Simulation summary

LaGe3 (P63/mmc)
functional: DFT (r2SCAN)
volume per atom: 22.0 Å³ per atom

TiNb6In (Amm2), under 1.5 GPa pressure
functional: SevenNet-0 (machine-learned potential)
volume per atom: 18.5 Å³ per atom

WTlF6 (R-3)
functional: MS-B86bl
volume per atom: 27.4 Å³ per atom

RhNi2Sn (P4/mmm)
functional: DFT (PBEsol)
volume per atom: 13.4 Å³ per atom

Pt6AgAu (P4/mmm), (001)-plane biaxial strain: -3%
functional: PET-OMat-S (machine-learned potential)
volume per atom: 15.8 Å³ per atom

CuSnZn2O4 (Imm2), at 4 GPa
functional: r²SCAN+D3(BJ)
volume per atom: 13.5 Å³ per atom

Na2CdSnSe4 (I-4)
functional: MACE-MPA-0 (machine-learned potential)
remark: doubtful: it relaxed to a cell whose proportions differ from the given one's by over 8%
volume per atom: 31.6 Å³ per atom

post-aragonite BaCO3
functional: PET-OMat-S (machine-learned potential)
volume per atom: 14.0 Å³ per atom
measured: BaCO3 (Pnma): volume = 15.19 Å³/atom (diffraction)